{"compound": "RbPtO6Cl", "space_group": "No. 149", "method": "GGA-PBEsol", "GH [GPa]": 29.95, "E_Hill [GPa]": 77.96, "second-order elastic constant C11 [GPa]": 195.1, "second-order elastic constant C12 [GPa]": 92.33, "second-order elastic constant C13 [GPa]": 17.96}
{"compound": "HgBiAs", "space_group": "P3m1", "method": "HSE", "D(E) averaged from about 0.4 eV below to about 0.4 eV above EF [states/eV per atom]": 0.200}
{"compound": "La2CdO2", "space_group": "No. 139", "system": "keeping the La2ZnO2 lattice", "method": "PET-OMat-S (machine-learned potential)", "remark": "without LO-TO splitting", "highest-frequency Γ mode without LO–TO splitting [cm-1]": 384}
{"compound": "Sn4SSe2Te", "space_group": "No. 160", "method": "HSE", "remark": "doubtful: the cells may differ in a second way, such as a distortion that only some of them made, so their differences needn't come from the stated change", "calculated Eg (direct) [eV]": 0.355, "directional harmonic mean hole mass ⟨1/mh*⟩⁻¹ [m_e]": 0.175}
{"compound": "inverse spinel Mg2TiO4", "space_group": "No. 74", "observed": "Mg2TiO4 (alloy, Fd-3m): highest zone-centre phonon 728 cm⁻¹ (Raman spectroscopy)", "method": "GGA-PBEsol", "remark": "without LO-TO splitting", "highest-frequency Γ mode without LO–TO splitting [cm-1]": 686}
{"compound": "V2Cu5Pd", "space_group": "No. 21", "method": "r²SCAN", "remark": "not the ground state", "D(E) averaged from about 0.4 eV below to about 0.4 eV above EF [states/eV per atom]": 0.658, "DOS spin polarization near EF [%]": 38.40, "frequency of the highest optical mode at Γ in the computed cell [cm-1]": 271.0, "largest atomic spin magnetic moment [μ_B]": 1.851}
{"compound": "Si2CN4", "space_group": "No. 41", "system": "(001)-plane biaxial strain: -0.5%", "method": "r2SCAN+D4", "calculated Eg (direct) [eV]": 4.980}
{"compound": "Cs3Au2Br", "space_group": "No. 71", "system": "at 2 GPa", "method": "GGA-PBEsol", "remark": "without LO-TO splitting", "highest-frequency Γ mode without LO–TO splitting [cm-1]": 108}